DFT results

silicon disulfide (SiS2) in P3121, #152 by DFT-PBEsol => volume 21.0 A^3/atom; vs expt.: SiS2 (I-42d): volume = 21.34 Å³/atom (diffraction)
cadmium tetraphosphide (CdP4) in P21/c, #14, uniaxially strained by +1.5% along [001] by DFT-PBEsol => computed energy gap 0.22 eV; vs expt.: unstrained CdP4 (P21/c): band gap = 0.91 eV